{"compound": "monoclinic Cd2B9N9", "space_group": "P2/m, No. 10", "system": "wavelength: 633, thickness: 10", "method": "r²SCAN, from the optical spectrum", "intraband plasma energy ħω_p [eV]": 4.21}
{"compound": "hexagonal Bi2Ta3S6 (bismuth tantalum sulfide)", "space_group": "P63/mcm, No. 193", "method": "r2SCAN meta-GGA", "formation energy [eV per atom]": -1.0}
{"compound": "AlB2-type BaGa2(0001) slab", "method": "r²SCAN+rVV10", "surface energy γ [J m⁻²]": 1.0}
{"compound": "Sc3CdO", "space_group": "Pm-3m", "system": "spin-orbit: if heavy", "method": "r2SCAN meta-GGA", "electrical resistivity due to phonon scattering at 300 K in the direction of highest conductivity (r²SCAN plus any spin-orbit coupling correction) [micro-ohm cm]": 23.52, "r2SCAN electrical resistivity anisotropy ratio (max/min, including any SOC correction)": 1.00, "phonon contribution to the resistivity at 77 K from Ziman's formula with the r2SCAN functional and any spin-orbit coupling (SOC) correction [micro-ohm cm]": 1.99, "(1/ρ)(dρ/dT) of the phonon-limited resistivity at 300 K in r2SCAN with any SOC correction [% per K]": 0.412, "τ_Drude (300 K, r2SCAN, SOC-corrected where applicable) [fs]": 24.7, "intraband plasma energy at the r2SCAN level [eV]": 2.90}
{"compound": "monoclinic SrBiFeTiO6", "space_group": "Pc, No. 7", "method": "r²SCAN+U", "formation energy [eV per atom]": -2.5}
{"compound": "tetragonal Y3InTe6 (yttrium indium telluride)", "space_group": "I41/amd, No. 141", "method": "r2SCAN meta-GGA", "compression modulus [GPa]": 33}
{"compound": "hexagonal zirconium(II) chloride", "space_group": "P63/mmc, No. 194", "method": "optB86b-vdW", "total magnetic moment per atom [Bohr magnetons per atom]": 0.0}
{"compound": "monoclinic BiCd2SbI4", "space_group": "P2/m, No. 10", "system": "temperature: 600, bands: hse06, carriers: electrons, doping: 19", "method": "strained cells' stresses (r²SCAN+rVV10)", "longitudinal elastic constant c_l (input to AMSET) [GPa]": 32}
{"compound": "TiW2Re", "space_group": "F-43m", "method": "r2SCAN meta-GGA", "mean interband contribution to Im ε between 800 and 2500 nm": 37.0, "volume-normalized absorption cross-section of a small spherical particle in water, averaged over λ = 700–1350 nm [μm² per μm³]": 4.5, "volume-normalized absorption cross-section of a small spherical particle in water, averaged over λ = 400–700 nm [μm² per μm³]": 11.4}
{"compound": "tetragonal Al10Si2P7", "space_group": "I-4m2, No. 119", "method": "r2SCAN meta-GGA", "median-to-maximum ratio of the plasma frequencies along the three principal axes": 1, "solar absorptance α_s (flat surface) [%]": 69, "daylight transmittance at a film thickness of 200 nm [%]": 6, "plasmonic figure of merit −ε′/ε″ at 555 nm": 0.00, "optical reflectance for 555 nm light [%]": 31, "reflectivity difference ΔR between polarisations at λ = 555 nm [points]": 1}
{"compound": "In2Si2O7", "space_group": "P41212", "method": "r2SCAN meta-GGA", "compression modulus [GPa]": 180}
{"compound": "tetragonal Re4Al3 intermetallic", "space_group": "I4/mmm, No. 139", "system": "(001) surface", "method": "r2SCAN meta-GGA", "vacuum work function [eV]": 4.0}
{"compound": "trigonal CaCdZnSb2 (calcium cadmium zinc antimonide)", "space_group": "P3m1, No. 156", "method": "HSE06 hybrid DFT", "calculated min. direct gap [eV]": 0.56}
{"compound": "cubic HfRhBi intermetallic", "space_group": "F-43m, No. 216", "method": "r²SCAN+rVV10", "G [GPa]": 58, "elastic modulus [GPa]": 154}
{"compound": "cubic Ti6PtPb intermetallic", "space_group": "Pm-3, No. 200", "method": "linear response in PBEsol", "electron-phonon coupling strength": 0.70}
{"compound": "monoclinic Rb2CuZnSiAs3(010) slab", "space_group": "Pm, No. 6", "method": "r²SCAN+rVV10", "surface energy γ [J m⁻²]": 0.3}
{"compound": "monoclinic Si4P4SeS", "space_group": "Cm, No. 8", "method": "r2SCAN meta-GGA", "formation energy [eV per atom]": -0.3}
{"compound": "rhombohedral tungstia", "space_group": "R3, No. 146", "method": "r²SCAN+U", "ε_∞": 4.33, "frequency of the lowest-lying optical mode [cm⁻¹]": 42, "highest zone-centre phonon wavenumber with the longitudinal-optical (LO) correction [cm⁻¹]": 1004, "largest principal refractive index": 2.09, "largest principal Born effective charge of W [e]": 12.47, "experimental value": "WO3 (P21/c): electronic permittivity 5 (300 K)"}
{"compound": "hexagonal hafnium(II) bromide", "space_group": "P63/mmc, No. 194", "system": "carriers: holes", "method": "full matrix elements in PBEsol, on HSE06's bands", "μ_p (full-matrix-element calculation) [cm²/Vs]": 880}
{"compound": "cristobalite-type germanium(IV) oxide", "space_group": "P41212, No. 92", "method": "r2SCAN meta-GGA", "volume per atom [Å^3/atom]": 15, "experimental value": "GeO2 (P42/mnm): volume 9.23 Å³/atom (diffraction)"}
{"compound": "cubic MgNiP (magnesium nickel phosphide)", "space_group": "F-43m, No. 216", "method": "r2SCAN meta-GGA", "total magnetic moment per atom [Bohr magnetons per atom]": 0.0}
{"compound": "LiBaV2Si4O12", "space_group": "P21/m", "method": "r²SCAN+U", "maximum local magnetic moment [μB]": 1.82, "net magnetization [T]": 0.00, "lowest energy among non-FM spin configurations, referenced to FM [meV per magnetic atom]": -13.6}
{"compound": "orthorhombic LiGa2 intermetallic", "space_group": "Cmmm, No. 65", "system": "(311) surface", "method": "r2SCAN meta-GGA", "vacuum work function [eV]": 4.0}
{"compound": "hexagonal Sc5Ge3 (scandium germanide)", "space_group": "P63/mcm, No. 193", "system": "(11-22) surface", "method": "r2SCAN meta-GGA", "vacuum work function [eV]": 3.5}